In the lab, CdF2 (Fm-3m) shows a band gap of 7.8 eV (an indirect gap, at an unstated temperature). According to GLLB-SC, CdF2 (P3121) has a calculated bandgap of 5.34 eV.

Measurements on NdAu2Si2 (I4/mmm) find a = 4.276 Å (ThCr2Si2 type, X-ray powder diffraction). At the PBEsol level, the neodymium gold silicide NdAu2Si2 (No. 139) (remark: not the ground state) shows a lattice parameter a of 4.266 Å, a c-axis lattice parameter of 10.19 Å, a ρ of 10.64 g/cm^3 and a mean nearest-neighbor separation of 2.593 Å.

At the MACE-MPA-0+D3(BJ) (machine-learned potential) level, Hf3Zr2Se10 (P-3m1) shows a ΔHf of -1.37 eV atom⁻¹.

According to LDA, Al2NP (No. 156) (remark: without LO-TO splitting) has a highest phonon wavenumber at q = 0 (without LO–TO splitting) of 652 1/cm.

According to r2SCAN0, the gallium aluminum arsenide Ga2AlAs3 (No. 115) (biaxial ε∥ = +1.5%, (110) plane) has a calculated bandgap of 2.39 eV.

At the r2SCAN level, InH2F (No. 123) shows an average volume per atom of 15.1 A^3/atom.

At the PBE level, the cadmium manganese telluride CdMn2Te3 (No. 156) (under uniaxial strain of -2% in the [0001] direction) shows a magnetic moment per atom of 0.00 μB/atom.

According to PBE, the cobalt nickel silicide CoNi3Si4 (No. 6) (P = 8 GPa) has a lattice parameter a of 5.222 Å, a b-axis lattice constant of 3.120 Å, a c-axis lattice parameter of 5.691 Å, a ρ of 6.221 g/cm^3, a mean nearest-neighbor separation of 2.259 Å and a shortest center-to-vertex distance in the Si coordination polyhedron of 2.246 Å.

In experiments on GaF3 (R-3c), the band gap is 9.8 eV. At the LDA level, gallium fluoride (No. 167) shows a calculated min. direct gap of 4.882 eV.

At the r2SCAN level, ordered Mg0.6Zn0.4O (No. 71) (remark: doubtful: it includes the strain energy of another functional's geometry) shows a ΔHf of -2.39 eV atom⁻¹.

At the LDA level, ordered Zr0.25Ti0.75O2 (No. 65) shows an electron effective mass of 0.93 m₀.

According to PBEsol, rubidium hydroxide (No. 11) (remark: doubtful) has a shortest center-to-vertex distance in the O coordination polyhedron of 0.976 Å and a maximum distance from O to its first-shell neighbors of 0.976 Å.